DFT results

Task: estimate the HSE06+D3(BJ) result for Hf3Se5Te (space group R3).
Answer: calculated band gap E_g 0.91 eV

Q: What does r2SCAN0 give for CsYCdCl6 (space group P312) (on the lattice of CsScCdCl6)?
A: The calculated band gap E_g is 6.86 eV.

Q: What does TPSS give for Hf2Co6B (space group Fm-3m)?
A: The calculated band gap E_g is 0.00 eV.

Task: estimate the LDA (VWN) result for Sc3CoPt2 (space group P4/mmm, no. 123) (at 4 GPa).
Answer: calculated band gap E_g 0.00 eV

Task: estimate the SCAN result for LaNaSeSO8 (space group P3m1) (on the lattice of LaAgSeSO8).
Answer: calculated band gap E_g 4.35 eV

Task: estimate the PBEsol+DMFT result for orthorhombic MnCoSi (space group Pnma, no. 62) (+2% uniaxial strain along [010]).
Answer: calculated band gap E_g 0.00 eV

Task: estimate the GW (G0W0@HSE06) result for InAlPSb (space group P3m1).
Answer: calculated band gap E_g 0.95 eV

Task: estimate the mTASK result for alpha-Zn3P2 (space group P42/nmc, no. 137) (-2% biaxial strain in the (001) plane).
Answer: calculated band gap E_g 1.00 eV
In experiments on unstrained Zn3P2 (P42/nmc), the band gap is 1.5 eV.

Q: What does HSE06 give for CoI3 (space group C2/m, no. 12) (+0.8% uniaxial strain along [010])?
A: The calculated band gap E_g is 1.61 eV.

Task: estimate the MS1 result for TiNiAl4 (space group F222, no. 22).
Answer: calculated band gap E_g 0.00 eV

Q: What does HSE06 give for Mn3Se4 (space group Fd-3m, no. 227) (remark: not the ground state)?
A: The calculated band gap E_g is 0.00 eV.

Task: estimate the HSE12s result for Ti3Te4 (space group R-3m, no. 166).
Answer: calculated band gap E_g 0.00 eV

Q: What does r²SCAN give for SrTiO3 (space group I4/m, no. 87)?
A: The calculated band gap E_g is 3.35 eV.
In experiments on SrTiO3 (perovskite), the band gap is 3.2 eV (indirect, approximate).

Q: What does HSE06 give for Hg2Cd3Te5 (space group R3m, no. 160) (on the lattice of Hg2Zn3Te5)?
A: The calculated band gap E_g is 1.06 eV.

Task: estimate the TM result for Sn3Se4Te2 (space group P3m1, no. 156).
Answer: calculated band gap E_g 0.00 eV

Q: What does MS0 give for Co2O (space group P-31m, no. 162)?
A: The calculated band gap E_g is 0.00 eV.

Task: estimate the HISS+SOC result for Hf5SSe9 (space group P3m1, no. 156).
Answer: calculated band gap E_g 1.24 eV

Q: What does PBEsol+DMFT give for MoRuCoAl9 (space group R3, no. 146)?
A: The calculated band gap E_g is 0.00 eV.

Task: estimate the r²SCAN result for MnFe6Ge6 (space group P6/mmm, no. 191) (+2% uniaxial strain along [11-20], other dimensions held).
Answer: calculated band gap E_g 0.00 eV

Q: What does HSE12 give for Ru2Pt3Ag3 (space group Pmm2, no. 25)?
A: The calculated band gap E_g is 0.00 eV.

Q: What does HSE06 give for LaScOSe2 (space group P4/nmm) (on the lattice of LaInOSe2)?
A: The calculated band gap E_g is 1.03 eV.

Task: estimate the PBEsol+D3(BJ) result for BeCdSnPbP4 (space group I-4) (remark: doubtful: the gap is so narrow that the bands may be crossed or inverted).
Answer: calculated band gap E_g 0.12 eV

Q: What does HISS give for Ta3Ti2W3 (space group Immm, no. 71) (-1.6% uniaxial strain along [001])?
A: The calculated band gap E_g is 0.00 eV.

Task: estimate the HSE06 result for r-BN (space group R3m) (at 3 GPa).
Answer: calculated band gap E_g 5.25 eV
Experiment gives BN (3-layer polytype, R3m) at ambient pressure an optical gap of 5.95 eV (8 K, micro-photoluminescence).

Task: estimate the HSE06 result for RbLiHfF6 (space group P312) (on the lattice of RbLiTiF6).
Answer: calculated band gap E_g 9.70 eV

Q: What does SG4 give for LaCoSn4 (space group Cmcm, no. 63)?
A: The calculated band gap E_g is 0.00 eV.

Task: estimate the TASK result for V5S4 (space group I4/m) (+1.2% biaxial strain in the (100) plane).
Answer: calculated band gap E_g 0.00 eV

Task: estimate the r2SCAN+D3(BJ) result for MoAl8 (space group I4/mmm, no. 139).
Answer: calculated band gap E_g 0.00 eV

Q: What does LDA give for YLuAl2O6 (space group P-3m1, no. 164) (+2% uniaxial strain along [1-100], other dimensions held)?
A: The calculated band gap E_g is 3.38 eV.

Task: estimate the HSE06 result for BaYAgSe3 (space group Cmcm, no. 63).
Answer: calculated band gap E_g 2.14 eV

Task: estimate the r²SCAN result for ZrVW (space group Imma, no. 74).
Answer: calculated band gap E_g 0.00 eV

Task: estimate the evGW0@r2SCAN result for Sc3GaAl4N8 (space group Cm, no. 8) (+2% biaxial strain in the (010) plane).
Answer: calculated band gap E_g 4.35 eV